Within MS2, NiSi in Pmmn (-4.5% uniaxial strain along [001]) is found to have a computed band gap of 0.00 eV. Measurements on unstrained NiSi (Pnma) find a band gap of 0 eV (a metal, no gap).
tetragonal TiCo2Al2 in I4mm (+1% uniaxial deformation along [100]) was studied in DFT-PBEsol, where its computed band gap equals 0.00 eV.
orthorhombic W2MoS9 in Cmmm (at p = 2 GPa) was studied in DFT (LDA), where its computed band gap equals 0.00 eV.
Within GW (G0W0 from PBE), Bi2O2Se in I4/mmm is found to have a computed band gap of 1.11 eV.
Within DFT-PBEsol, In3Ga2P2As3 in R3m (+1% biaxial strain in the (0001) plane, other dimensions held) is found to have a computed band gap of 0.00 eV.
cubic NaLiMn4S8 in F-43m was studied in DFT-PBEsol, where its computed band gap equals 0.00 eV.
Within DFT (r2SCAN), trigonal RuIrAgCu in P3m1 is found to have a computed band gap of 0.00 eV.
Within DFT-PBEsol, tetragonal BaCrO2 in P4/mmm (-1% (001) biaxial strain) is found to have a computed band gap of 0.00 eV.
Within DFT (LDA), tetragonal MnFePtNi in P4mm (-2.4% (110) biaxial strain) is found to have a computed band gap of 0.00 eV.
orthorhombic MgSiN2 in Pna2_1 (+2% (010) biaxial strain) was studied in HSE06@PBE, where its computed band gap equals 5.28 eV. Experiment gives unstrained MgSiN2 (wurtzite-type superstructure, orthorhombic, Pna21) a band gap of 5.6 eV (powder, X-ray absorption and emission spectroscopy).
Within DFT-PBEsol, cubic CuCo5Se8 in F-43m is found to have a computed band gap of 0.00 eV.
Within hybrid DFT (HSE06), tetragonal K3TiF7 in P4/mbm is found to have a computed band gap of 5.07 eV.
zinc-blende ZnS in F-43m (+1% biaxial (001) strain at constant perpendicular cell length) was studied in DFT-PBEsol, where its computed band gap equals 1.98 eV. As measured, unstrained ZnS (sphalerite, F-43m) has a band gap of 3.6 eV.
Within HSE06@PBE, H2HfTeO6 in R-3 is found to have a computed band gap of 4.80 eV.
Within PBE0, Ti3N2O3 in Cmcm (on the lattice of Zr3N2O3) is found to have a computed band gap of 4.02 eV.
MnSiO4 in Cmmm (+0.5% biaxial strain in the (001) plane) was studied in DFT-PBE, where its computed band gap equals 0.54 eV.